DFT results

crystal, space group, system, method, remark, cell volume per atom [Å³ per atom], measured
Cr6MnCoSn4, "I4mm, #107", -, PET-OMat-S (machine-learned potential), -, 14.9, -
Ca3Ag2Ga, Cmmm, -, WC, -, 24.0, -
BeZn2S3, "Imm2, #44", -, vdW-DF3-opt2, -, 17.6, -
Co2WSi3, "P-4m2, #115", -, PET-OMat-S (machine-learned potential), -, 13.7, -
Mo6Sn2O, Fm-3m, -, r²SCAN+rVV10, -, 15.4, -
SrSn2, "P-3m1, #164", -, DFT-PBEsol, -, 31.9, -
PdNi2Al, "P4/mmm, #123", uniaxial [001] strain of -0.5%, HISS, doubtful: the cell isn't fully relaxed, 12.9, -
Ti3ZnN, "P63/mmc, #194", -, DFT (LDA), -, 13.0, -
MnNi, "Pmmn, #59", -, MEAM (force field), -, 11.7, MnNi (P4/mmm): volume 11.89 Å³/atom (diffraction)
KLi2As, "Pmmn, #59", -, DFT (LDA), -, 21.7, -
Ra2SeF2, "I4/mmm, #139", -, r²SCAN+SOC, -, 26.6, -
TiTa2B4, "Immm, #71", -, PET-OMAD-S (machine-learned potential), -, 10.0, -
HfTi2S5Se, P3m1, -, r²SCAN+D3(BJ), -, 20.7, -
Mg2BN2Br, "C2/c, #15", -, B3LYP, -, 15.8, -
HfRu2Ge, Fm-3m, -, r²SCAN+SOC, -, 15.0, -
Mg2CrSO8, "Amm2, #38", -, PET-OMAD-S (machine-learned potential), -, 11.6, -
Pt3Au2, P-3m1, +2% biaxial strain in the (11-20) plane, hybrid DFT (HSE06), -, 16.4, -
Ta3NbPt, Cm, -, PET-OMat-S (machine-learned potential), -, 17.6, -
GaSb3SeTe5, "Pm, #6", -, rVV10, -, 32.1, -
TlZnRhI6, "P312, #149", -, r²SCAN+D3(BJ)-ATM+SOC, -, 36.5, -
LaPdBi2, "P4/nmm, #129", -, rev-vdW-DF2, -, 27.1, -
SrPd4In, "F-43m, #216", -, rev-vdW-DF2, -, 18.8, -
LaPtAsF, P4/nmm, -, hybrid DFT (HSE06), -, 17.9, -
NbAl2, "P6/mmm, #191", -, SCAN, -, 16.1, -
Ag2HgGeSe2Te2, "Fmm2, #42", uniaxial [100] strain of -1.5%, DFT-PBEsol, -, 28.4, -
La3BiAs2, Immm, -, rev-vdW-DF2, -, 31.9, -
PrSeF, "P4/nmm, #129", -, DFT-PBEsol, -, 18.8, -
InGa2P2As, "I-4m2, #119", at a pressure of 6 GPa, DFT (r2SCAN), -, 21.3, -
Ba2SrV2O8, R-3m, -, DFT (r2SCAN), -, 15.4, -
PbO2, Pnnm, at 4.5 GPa, hybrid DFT (HSE06), -, 13.4, PbO2 (P42/mnm) at ambient pressure: volume 13.87 Å³/atom (diffraction)
ZrTaNb2, "Fm-3m, #225", -, SCAN+rVV10, -, 18.7, -
Ru5Ir, "P-62m, #189", -, DFT (r2SCAN), -, 13.6, -